Computed values

## O2SrZn (P3_121, no. 152)
r2SCAN results
computed band gap: 2.74 eV
experiment: O2SrZn (Pnma): band gap 3.95 eV (nanostructure, optical absorption edge)

## GaNi2Ta (Fm-3m, no. 225)
r2SCAN results
computed band gap: 0.00 eV

## CrO6SmTe (P-31c, no. 163)
r²SCAN+U results
remark: 4f levels left out
computed band gap: 3.19 eV

## Cu6O8Sc (Fm-3m, no. 225)
r2SCAN results
computed band gap: 0.00 eV

## BiFeO6Sb (P312, no. 149)
r²SCAN+U results
computed band gap: 0.00 eV

## NaMgCl3 (R-3)
r2SCAN results
computed band gap: 6.21 eV

## delafossite-type CuN2Ta
r2SCAN results
computed band gap: 0.75 eV
experiment: optical gap 1.5 eV (powder, diffuse reflectance)

## BrCo2Na5S4 (I4mm, no. 107)
r2SCAN results
computed band gap: 1.61 eV

## Cl2O2U (Pnma, no. 62)
r2SCAN results
computed band gap: 2.13 eV

## 6H-F3RbZn
r2SCAN results
computed band gap: 5.04 eV

## BH4NO8P2Zn (P-1, no. 2)
r2SCAN results
computed band gap: 5.66 eV

## Cu3VTe2Se2 (Cmm2)
r2SCAN results
computed band gap: 0.70 eV

## CuZr2S4 (Fd-3m)
r2SCAN results
computed band gap: 0.00 eV

## BaGaH5 (P21)
r2SCAN results
computed band gap: 3.59 eV

## CoGaLa3S7 (P6_3, no. 173)
r2SCAN results
computed band gap: 1.08 eV

## VSF3 (P21/c)
r²SCAN+U results
computed band gap: 1.02 eV

## Gd6NiTe2 (P-62m, no. 189)
r²SCAN+rVV10 results
computed band gap: 0.00 eV

## B2Mg3O8Pt (C2/m, no. 12)
r2SCAN results
computed band gap: 2.78 eV

## Cu2O5S2Sc2Sr3 (I4/mmm, no. 139)
r2SCAN results
computed band gap: 2.26 eV
experiment: band gap 3.14 eV (undoped)

## SrRuF6 (P-1)
r2SCAN results
computed band gap: 0.70 eV

## AlCaHSi (P3m1, no. 156)
r2SCAN results
computed band gap: 0.64 eV

## Ca4Ti4O11 (Pm)
r²SCAN+U results
computed band gap: 0.53 eV

## NdS2Tl (R-3m, no. 166)
r²SCAN+rVV10 results
remark: 4f levels left out
computed band gap: 1.74 eV

## PbS3 (P2_1/m, no. 11)
r²SCAN+rVV10 results
computed band gap: 0.36 eV